Calculated properties

formula  space group  case  theory  remark  result  measured
orthorhombic Al3FeMn5B6  Amm2  -  r2SCAN  -  bulk elastic modulus 152 GPa  -
tetragonal Al2AgSbSe2  I-4m2  -  r2SCAN+rVV10  -  volume per atom 26.0 A^3/atom  -
Zr2SnS6  P-31m  -  r2SCAN+rVV10  -  crystal density 3.93 g/cm³; E_compound − E_competing phases 62 meV atom⁻¹; E_coh per atom 5.07 eV per atom  -
orthorhombic CoMnB  Ima2  -  r2SCAN  -  E_f -0.29 eV per atom  -
tetragonal RuHfSr2O6  I4/m  -  r2SCAN  -  volume per atom 12.9 A^3/atom  -
triclinic K14Se3P4O16  P1  -  r2SCAN  -  E_f -2.17 eV per atom  -
orthorhombic ScAg2SbO5  Imm2  -  r2SCAN+rVV10  -  volume per atom 13.3 A^3/atom  -
rhombohedral Bi7Mg12Sb  R-3  -  r2SCAN  -  E_f -0.31 eV per atom  -
AgAlTe2  I-42d  -  r2SCAN  -  temperature derivative of the energy gap near 300 K at constant lattice parameters, from r2SCAN lattice dynamics -0.222 meV/K  -
rhombohedral Na9Fe4Mo5O28P  R3m  -  r2SCAN+U  -  maximum atomic magnetic moment μ_max 3.78 Bohr magnetons; μ_0M_s 0.00 T; ferromagnetic stabilization energy relative to the lowest competing magnetic order -213 meV per magnetic atom  -
NaCu2O4  I41/a  -  r2SCAN  -  net magnetization 0.14 μB per atom  -
cubic NaF  F-43m  -  r2SCAN  -  net magnetization 0.00 μB per atom  -
cubic CaSiF6  Fm-3m  -  r2SCAN+rVV10  -  calculated bandgap 8.21 eV  -
orthorhombic AlFeBaLi2As2P  Pmmn  double counting: fixed, bands: r2scan, kelvin: 600  r2SCAN+DMFT at 600 K with a fixed double counting, paramagnetic  -  paramagnetic DMFT band gap 0.0 eV; max. long-lived local moment mz (DMFT, PM phase) 0.53 Bohr magnetons; largest DMFT instantaneous local moment m_inst along the spin quantisation axis 1.89 Bohr magnetons  -
tetragonal Zn3HgSe4  I-42m  light: lamp, lifetime: 1, gap: HSE06, bands: semilocal, shift: 0.18  AMSET (on r2SCAN's bands)  with an input set by hand  electron mobility in the cell 462.3 cm²/Vs; hole drift mobility in the PV cell 29.3 cm²/Vs  -
orthorhombic AuCa2O3  Pmmm  treated as non-magnetic  r2SCAN  -  volume per atom 14.6 A^3/atom  -
rhombohedral AlMn4Ti4  R-3  double counting: fixed, bands: pbesol, kelvin: 600  PBEsol+DMFT at 600 K with a fixed double counting, paramagnetic  -  paramagnetic DMFT band gap 0.0 eV; DFT+DMFT mass enhancement factor 1.88; Sommerfeld parameter γ per f.u. in dynamical mean-field theory (DMFT) 79.8 mJ/(mol K²); max. long-lived local moment mz (DMFT, PM phase) 1.33 Bohr magnetons; largest DMFT instantaneous local moment m_inst along the spin quantisation axis 2.35 Bohr magnetons  -
LaBiFe2O6  R3  -  r2SCAN  -  shear modulus μ 64 GPa; E-modulus 166 GPa  -
monoclinic RuCrO4  C2/m  -  r2SCAN+U  -  bulk elastic modulus 240 GPa  -
hexagonal Mn3Zr2Hf2  P6/mmm  -  r2SCAN  -  volume per atom 18.7 A^3/atom  -
Ag3VO4  Pnma  -  r2SCAN  -  volume per atom 15.2 A^3/atom  Ag3VO4 (C2/c): volume = 14.58 Å³/atom (100 K, diffraction)
triclinic Pd13Ni2  P-1  (113) surface  r2SCAN  -  surface formation energy 1.54 J m⁻²  -
rhombohedral Fe9Si3O16  R3m  -  r2SCAN  -  volume per atom 9.9 A^3/atom  -
tetragonal Fe5Cu2Ag2NaSe10  I-4  -  r2SCAN  -  E_f -0.41 eV per atom  -
Cu5InTe4  P1  -  r2SCAN  -  volume per atom 23.7 A^3/atom  -
cubic Co5Zr  F-43m  -  PBEsol  -  E_f -0.15 eV per atom  -
monoclinic HfGeF8  C2/c  -  r2SCAN+rVV10  -  crystal density 5.50 g/cm³; E_compound − E_competing phases 46 meV atom⁻¹; E_coh per atom 5.09 eV per atom  -
triclinic Ga3InS6  P1  -  r2SCAN+rVV10  -  volume per atom 22.5 A^3/atom  -
tetragonal Ga2BaGeTe5  I4/mmm  -  r2SCAN  -  net magnetization 0.00 μB per atom  -
tetragonal Cr8Th3LaSi8  P4/mmm  -  r2SCAN  -  shear modulus μ 78 GPa; E-modulus 190 GPa  -
Sb2B3N3Te2S  P321  -  HSE06  -  calculated bandgap 0.72 eV  -
orthorhombic ZrCa3O5  Pnnm  -  r2SCAN  -  net magnetization 0.00 μB per atom  -